Simulation summary

Mg2Ti7O15 (No. 11) by DFT (r2SCAN) => largest atomic magnetic moment 0.46 μB, spontaneous magnetization 0.08 T, spin polarization ratio at the Fermi energy (absolute value) 99 %
spinel CuTi2S4 by r²SCAN+rVV10 => largest atomic magnetic moment 0.30 μB, spontaneous magnetization 0.07 T, spin polarization ratio at the Fermi energy (absolute value) 53 %, energy of the lowest non-ferromagnetic order relative to the ferromagnetic state 5 meV per magnetic atom
Ti2NbO6 (P42/mnm) by DFT (r2SCAN) => largest atomic magnetic moment 0.27 μB, spontaneous magnetization 0.12 T, spin polarization ratio at the Fermi energy (absolute value) 90 %, energy of the lowest non-ferromagnetic order relative to the ferromagnetic state 12 meV per magnetic atom
Sc3CrO6 (No. 148) by DFT (r2SCAN) (remark: the magnetic order is undecided) => largest atomic magnetic moment 2.43 μB, spontaneous magnetization 0.00 T, energy of the lowest non-ferromagnetic order relative to the ferromagnetic state -1 meV per magnetic atom
Ca2Mn3O8 (No. 12) by DFT (r2SCAN) => largest atomic magnetic moment 2.51 μB, spontaneous magnetization 0.00 T, energy of the lowest non-ferromagnetic order relative to the ferromagnetic state -11 meV per magnetic atom; vs measured: ordered moment = 2.5 μB (for Mn, 4 K, neutron powder diffraction)
MgV3O9 (C2/c) by r²SCAN+U => largest atomic magnetic moment 0.33 μB, spontaneous magnetization 0.06 T, energy of the lowest non-ferromagnetic order relative to the ferromagnetic state 2 meV per magnetic atom
Lu11Y12ZrO26(O2)11 (No. 1) by DFT (r2SCAN) (remark: the magnetic order is undecided) => largest atomic magnetic moment 0.44 μB, spontaneous magnetization 0.01 T, energy of the lowest non-ferromagnetic order relative to the ferromagnetic state 0.0 meV per magnetic atom
BiIn7V8O28 (No. 5) by DFT (r2SCAN) (remark: the magnetic order is undecided) => largest atomic magnetic moment 1.10 μB, spontaneous magnetization 0.16 T, energy of the lowest non-ferromagnetic order relative to the ferromagnetic state 0.0 meV per magnetic atom
Ca2MnO4 (I41/acd) by DFT (r2SCAN) => largest atomic magnetic moment 2.38 μB, spontaneous magnetization 0.00 T, energy of the lowest non-ferromagnetic order relative to the ferromagnetic state -48 meV per magnetic atom; vs measured: ordered moment = 2.6 μB (for Mn, 1.5 K, neutron powder diffraction)
Fe2VSe3 (No. 11) by DFT (r2SCAN) => largest atomic magnetic moment 3.08 μB, spontaneous magnetization 0.00 T
Ni4Ta2O9 (No. 60) by DFT (r2SCAN) => largest atomic magnetic moment 1.61 μB, spontaneous magnetization 0.00 T, energy of the lowest non-ferromagnetic order relative to the ferromagnetic state -22 meV per magnetic atom
La12CoNi23Rh36 (No. 187) by DFT (r2SCAN) => largest atomic magnetic moment 2.02 μB, spontaneous magnetization 0.02 T, spin polarization ratio at the Fermi energy (absolute value) 0.00 %, energy of the lowest non-ferromagnetic order relative to the ferromagnetic state 4 meV per magnetic atom